{"compound": "Zn2CdMg3Se6", "space_group": "Cm, monoclinic", "system": "neutral Cd on the Zn site (site 2 of 2), 36-atom cell", "method": "DD-r2SCANH", "calculated largest spacing between adjacent energy levels near the Fermi level [eV]": 3.264, "calculated energy separation between the highest filled and lowest empty states [eV]": 3.264}
{"compound": "Zn2CdMgTe4", "space_group": "P3m1, trigonal", "method": "DD-RSH-CAM", "calculated largest spacing between adjacent energy levels near the Fermi level [eV]": 2.408, "calculated energy separation between the highest filled and lowest empty states [eV]": 2.408}
{"compound": "wurtzite-derived Zn2PN3", "system": "Sn replacing P, 1 in 6", "method": "GAM", "calculated largest spacing between adjacent energy levels near the Fermi level [eV]": 2.538, "calculated energy separation between the highest filled and lowest empty states [eV]": 0.000, "lab value": "undoped Zn2PN3 (Cmc21): band gap = 4.2 eV (powder, N K-edge X-ray emission and absorption spectroscopy)"}
{"compound": "AlSc3Y2N6", "space_group": "C2, monoclinic", "method": "HSE06", "calculated largest spacing between adjacent energy levels near the Fermi level [eV]": 1.362, "calculated energy separation between the highest filled and lowest empty states [eV]": 1.362}
{"compound": "Cs2BrClF2", "space_group": "I4mm, tetragonal", "system": "neutral Br vacancy, 30-atom cell", "method": "HSE06", "remark": "doubtful", "calculated largest spacing between adjacent energy levels near the Fermi level [eV]": 2.796}
{"compound": "Al3GaAs2Sb2", "space_group": "R3m, rhombohedral", "system": "neutral Sb on the As site (next to 4 Al), 32-atom cell", "method": "PBE0", "calculated largest spacing between adjacent energy levels near the Fermi level [eV]": 1.234, "calculated energy separation between the highest filled and lowest empty states [eV]": 1.234}
{"compound": "Tl2GeF6 (thallium hexafluorogermanate)", "space_group": "Fm-3m, cubic", "method": "HSE06", "calculated largest spacing between adjacent energy levels near the Fermi level [eV]": 6.013, "calculated energy separation between the highest filled and lowest empty states [eV]": 6.013}
{"compound": "MoEuO4Cl", "space_group": "C2/m, monoclinic", "system": "neutral Eu vacancy, 28-atom cell", "method": "r2SCAN", "calculated largest spacing between adjacent energy levels near the Fermi level [eV]": 2.338, "calculated energy separation between the highest filled and lowest empty states [eV]": 0.000}
{"compound": "Ga3AlP2Sb2", "space_group": "Cmm2", "system": "B substituting for Ga (site 2 of 2), 1 in 12", "method": "HSE06", "calculated largest spacing between adjacent energy levels near the Fermi level [eV]": 0.899, "calculated energy separation between the highest filled and lowest empty states [eV]": 0.899}
{"compound": "perovskite YTiO3", "space_group": "Pnma", "method": "r2SCAN+rVV10", "calculated largest spacing between adjacent energy levels near the Fermi level [eV]": 3.184, "calculated energy separation between the highest filled and lowest empty states [eV]": 0.116, "lab value": "band gap = 1.0 eV (perovskite, Mott insulator)"}
{"compound": "In6P5As", "space_group": "P-4m2, tetragonal", "system": "Sb replacing P (site 2 of 3), 1 in 10", "method": "HISS", "calculated largest spacing between adjacent energy levels near the Fermi level [eV]": 1.458, "calculated energy separation between the highest filled and lowest empty states [eV]": 1.458}
{"compound": "Zn3Cd2Te5", "space_group": "R3m, rhombohedral", "system": "neutral Cd vacancy (site 1 of 2), 40-atom cell", "method": "HSE06", "calculated largest spacing between adjacent energy levels near the Fermi level [eV]": 1.607, "calculated energy separation between the highest filled and lowest empty states [eV]": 0.000, "lab value": "Cd0.4Zn0.6Te (alloy, zincblende, F-43m): optical gap = 1.7 eV (film, direct, thermally evaporated, annealed at 400 C in Ar, UV-VIS-NIR spectroscopy)"}